Formula & Symmetry & Case & Functional & Result & experiment \\
\hline
Cr$_{6}$Ti$_{7}$ & R-3m, rhombohedral & - & rVV10 & DOS within ~0.4 eV of E$_{F}$ 1.224 states/eV per atom & - \\
cubic GeTe & Fm-3m & at 4 GPa & PET-OMat-S (machine-learned potential) & cell volume per atom 25.1 Å³/atom & GeTe (Fm-3m) at ambient pressure: volume 26.81 Å³/atom (diffraction) \\
B-Ta2O5 & C2/c & - & GW (G0W0 from r2SCAN) & calculated minimum vertical band gap 4.883 eV & Ta2O5 (Amm2): band gap 4.0 eV (powder, diffuse reflectance) \\
C$_{8}$H$_{14}$O$_{4}$ & P1, triclinic & 2 GPa & HSE06+D3(BJ) & calculated minimum vertical band gap 6.868 eV & - \\